Within GGA-PBE, ordered Ga0.5Al0.5P [Pmc21, no. 26] (+1.2% uniaxial strain along [001]) is found to have an average volume per atom of 21.0 Å^3/atom.
Within LAK, a freestanding sheet of InSbSeTe2 (+1% biaxial strain in its plane) (remark: doubtful) is found to have an EA of 4.72 eV.
Co3Pd2Ge2Si3 [Cmmm, no. 65] was studied in SevenNet-l3i5 (machine-learned potential), where its lowest Γ-point phonon frequency excluding acoustic modes (imaginary reported as negative) equals -112.6 cm⁻¹.
ordered AlP0.125As0.875 [Pm, no. 6] (on the lattice of Ga8PAs7) was studied in GGA-PBE, where its mh* (harmonic average over directions) equals 0.238 mₑ.
Within GGA-PBEsol, CdMnTe2 [Cm, no. 8] (+2.25% shear strain between [100] and [010]) is found to have a net magnetization of 0.00 μ_B/atom.
HfSi3C4 [P-4m2, no. 115] was studied in GFN1-xTB (tight binding), where its conduction-band effective mass equals 0.78 mₑ.
KH3F4 [R-3c, no. 167] was studied in PET-MAD-S 1.6 (machine-learned potential) (remark: doubtful: it relaxed to a cell whose proportions differ from the given one's by over 8%), where its average volume per atom equals 11.5 Å^3/atom. Experiment gives KH3F4 (R-3c) a volume of 11.86 Å³/atom (diffraction).
Within PBE+D3, wurtzite InSb [P63mc] (remark: without LO-TO splitting) is found to have a maximum zone-center phonon frequency (no LO-TO splitting) of 174 cm⁻¹. As measured, InSb (F-43m) has a highest zone-centre phonon of 184.8 cm⁻¹.